formula & space group & system & method & remark & result & experiment \\
\hline
α-aluminum oxide & - & P_{O} defect, sublattice concentration 1/24 & MACE-MPA-0 (machine-learned potential) & - & substitution energy 10.6 eV & - \\
rutile molybdenum dioxide(001) & P42/mnm & film thickness 6.7 Å & rVV10 & - & work function 4.3 eV & MoO2 (monoclinic distorted rutile, P21/c): work function = 5.15 eV (VLEED) \\
tetragonal lanthanum dicarbide & - & - & r2SCAN meta-GGA & - & volume 17 Å³ per atom & volume = 16.95 Å³/atom (diffraction) \\
BaTlSiH & P3m1 & - & DFT (PBEsol) & - & lattice constant a 4.518 Å; lattice constant c 5.234 Å & - \\
Cd2STe & P3m1 & - & Stillinger-Weber (force field) & - & volume 29 Å³ per atom & - \\
Sn2Ge2S4Te3Se & - & free-standing 2D crystal & DFT (PBEsol) & doubtful & work function 5.4 eV & - \\
AuCu3-type LuGa3 & - & - & DFT (PBE) & doubtful: the k-mesh, or the interpolation on it, may be too coarse & density of states within about 0.4 eV of the Fermi level 0.350 states/eV per atom & - \\
Mg2CdO3 & Immm & - & DFT (PBEsol) & - & lattice constant a 3.086 Å; lattice constant b 4.448 Å; lattice constant c 9.378 Å; density 5.393 g/cm³; mean distance to the nearest neighbour 2.115 Å; mean distance from Cd to its 6 nearest neighbours 2.292 Å & - \\
Na2TaAsO6 & R-3 & - & HSE06 hybrid DFT & - & calculated band gap 4.0 eV & - \\
Ta2NbAlCN3 & Pmm2 & - & DFT (PBE) & - & energy of formation -0.8 eV per atom & - \\
CdTeMoO6 & P-421m & free-standing 2D crystal, 1L nanosheet & r2SCAN+D3(BJ) & - & cleavage energy 0.6 J/m² & - \\
Al3InGa2N6 & P1 & - & DFT (PBE) & - & static permittivity 10 & - \\
W2MoCrC4 & Pmm2 & - & SCAN & doubtful: it includes the strain energy of another functional's geometry & energy of formation 0.0 eV per atom & - \\
galena (lead(II) sulfide) & Fm-3m & (001) face, film thickness 15.1 Å & DFT (PBEsol) & doubtful: it includes the strain energy of another functional's geometry & surface energy 0.3 J/m² & - \\
CuAu-type NaBi(110) & - & film thickness 9.6 Å & PBE+D3 & - & calculated band gap 0.0 eV & bulk NaBi (P4/mmm): band gap = 0 eV (a metal, no gap) \\
CoSn2 & I4/mcm & (101) surface, 6.1 Å film & DFT (PBEsol) & - & surface energy 0.9 J/m² & - \\